DFT results

## Ga3Tl2Li3K4F18 in R-3m, No. 166
DD-r2SCANH with spin-orbit coupling results
lowest direct band-to-band transition energy minus band gap in DD-r2SCANH: 0.05 eV

## PdO2 (palladium dioxide) in P-3m1, No. 164
r2SCAN+rVV10 results
incompressibility: 85 GPa

## tetragonal dimolybdenum nitride
r²SCAN results
average volume per atom: 12.0 Å³/atom
expt.: volume = 11.76 Å³/atom (diffraction)

## In8Rh15La16B in Imm2, No. 44
PBEsol results
average volume per atom: 22.5 Å³/atom

## Al4LiFrSb2Te4 in P1, No. 1
r2SCAN+D4 results
average volume per atom: 32.0 Å³/atom

## Hg5Ga2Se8 in P-4, (001) surface
r²SCAN results
surface energy σ: 0.16 J/m^2

## RbBaHf6N9 in Imm2
r²SCAN results
ρ_calc: 8.54 g/cc
E_hull (compound itself excluded from the hull): 44 meV per atom
cohesive energy (E_coh): 6.62 eV atom⁻¹

## Zr2NiN2Se2 in R-3m, No. 166
r²SCAN results
average volume per atom: 15.7 Å³/atom

## NbMo3Co4Si4 in Pm
r²SCAN results
ρ_calc: 7.99 g/cc
E_hull (compound itself excluded from the hull): 31 meV per atom
cohesive energy (E_coh): 5.56 eV atom⁻¹
density of states at the Fermi level: 0.46 per eV per atom

## CoTaSi in Pnma, No. 62
r²SCAN results
ρ_calc: 11.38 g/cc
E_hull (compound itself excluded from the hull): -119 meV per atom
cohesive energy (E_coh): 6.46 eV atom⁻¹
density of states at the Fermi level: 0.22 per eV per atom

## Ge5Se4S in C2/m, No. 12
r²SCAN results
net spin moment: 0.00 μ_B/atom

## Mg2SbBr4 in R-3m, No. 166
vdW-DF3-opt2 results
average volume per atom: 28.1 Å³/atom